Simulation summary

Calculations on a sheet of PtSSe (two layers, parallel, S over S) with HSE06 (remark: doubtful) yield a valence band maximum below the vacuum level of 5.1 eV.
Calculations on AlGaP2 [P-4m2] (2 + 2 superlattice) with PBEsol yield a hole effective mass (harmonic mean over directions) of 0.272 m_0.
With r2SCAN, we obtain for tetragonal GeHfO8SiSn [No. 82] (superlattice with 1/1 periodicity) a CBM effective mass of 0.38 m_0.
With PBE+D3(BJ), we obtain for a nanosheet of TaS2 (tantalum(IV) sulfide) (bilayer, 0° twist, S atop Ta) an a-axis length of 3.336 Å, an average nearest-neighbor distance of 2.468 Å, a vertical height h between the lowest and highest atoms of 9.060 Å and a center-to-center interlayer distance of 5.970 Å.
With rev-vdW-DF2, we obtain for Nb2SSeTe2 [P3m1] an atomic volume of 24 Å³/atom.
With WC, we obtain for a sheet of WTe2 (two layers, turned 180°, Te over W) an EA of 3.7 eV.
With HSE06, we obtain for a nanosheet of BN (boron nitride) (remark: doubtful: the step to a band edge, which was taken from another method's bands, may not hold here) an EA of 0.9 eV.
Calculations on HfZrSO [P-6m2] (2 + 2 superlattice) with PBEsol yield an atomic volume of 14 Å³/atom.
With rev-vdW-DF2, we obtain for a sheet of MoSe2 a computed smallest valence-to-conduction band gap at the same k-point of 1.510 eV.
With PBEsol, we obtain for SrLaPd4Ge4 [P4/mmm] (1 + 1 superlattice) a computed band gap Eg of 0.0 eV.
Calculations on monoclinic CHf4N3 [No. 12] with vdW-DF-cx yield a computed band gap Eg of 0.0 eV.
Calculations on monoclinic HfN4Pb2Ti [No. 8] (superlattice with 1/1 periodicity) with r2SCAN yield an atomic volume of 17 Å³/atom.
Calculations on hexagonal trisodium bismuthide [No. 194] with rVV10 yield a computed band gap Eg of 0.0 eV. Experimentally, Na3Bi (monolayer (single triple layer), (001) oriented, P63/mmc) has a band gap of 0.44 eV (monolayer, film, 5 K, scanning tunnelling spectroscopy).
With r2SCAN, we obtain for monoclinic Si2TiZr [No. 11] (superlattice with 2/2 periodicity) (remark: doubtful: the average over energy may be far from the value at the Fermi level itself, and can even change the other way) a DOS near EF (about ±0.4 eV) of 0.328 states/eV per atom.
Calculations on tetragonal GeMg4Si [No. 129] (superlattice with 2/2 periodicity) with PET-MAD-S 1.6 (machine-learned potential) yield an atomic volume of 21 Å³/atom.
Calculations on trigonal Al2BaPbSi [No. 156] with PBE yield a formation enthalpy of -0.2 eV atom⁻¹.
With r²SCAN+D3(BJ)-ATM, we obtain for tetragonal NbW [No. 129] (superlattice with 4/4 periodicity) a DOS near EF (about ±0.4 eV) of 0.640 states/eV per atom.
Calculations on a nanosheet of HfSeTe with vdW-DF2 (remark: doubtful) yield an EA of 5.0 eV.
Calculations on tetragonal CaCo2O4Sr [No. 123] (superlattice with 1/1 periodicity) with rigid-ion Morse (force field) (remark: doubtful: it relaxed to a cell whose proportions differ from the given one's by over 8%) yield an atomic volume of 13 Å³/atom.
With LAK, we obtain for orthorhombic AgAuIn2 [No. 51] a DOS near EF (about ±0.4 eV) of 0.356 states/eV per atom.
With r2SCAN, we obtain for monoclinic AlBGa2P4 [No. 6] a CBM effective mass of 0.33 m_0.
Calculations on Al2SbAs [Pca21] (2 + 2 superlattice) with PBE+D3(BJ) yield an atomic volume of 26 Å³/atom.
Calculations on trigonal Al2As3Ga2Sb [No. 156] (superlattice with 2/2 periodicity) with r2SCAN (remark: doubtful: the gap is so narrow that the bands may be inverted) yield a CBM effective mass of 0.09 m_0.
Calculations on monoclinic HfN2Zr [No. 12] with PET-OMat-S (machine-learned potential) yield an atomic volume of 12 Å³/atom.
With WC, we obtain for tetragonal CNNbZr [No. 123] (superlattice with 1/1 periodicity) (remark: doubtful: it includes the strain energy of another functional's geometry) a formation enthalpy of -1.4 eV atom⁻¹.
Calculations on rhombohedral AlInO6Sc2 [No. 146] with PBEsol yield a CBM effective mass of 0.49 m_0.
Calculations on a sheet of WS2 with PBE+D3(BJ) yield a formation enthalpy of -0.9 eV atom⁻¹.
Calculations on a nanosheet of CdSc2Se4 with r²SCAN+rVV10 yield a valence band maximum below the vacuum level of 5.7 eV.
Calculations on a nanosheet of MoTe2 (molybdenum(IV) telluride) with optB86b-vdW yield an EA of 4.0 eV.
Calculations on cubic NiSiV6 [No. 200] (superlattice with 1/1 periodicity) with PBE (remark: doubtful) yield a DOS near EF (about ±0.4 eV) of 1.293 states/eV per atom and an electron spin polarization in an energy window around EF of 5.24 %.
Calculations on orthorhombic CNTaV [No. 25] (superlattice with 2/2 periodicity) with revTPSS yield a DOS near EF (about ±0.4 eV) of 0.573 states/eV per atom.
Calculations on monoclinic Mn2S2SeTe [No. 6] (superlattice with 1/1 periodicity) with rev-vdW-DF2 yield an atomic volume of 20 Å³/atom.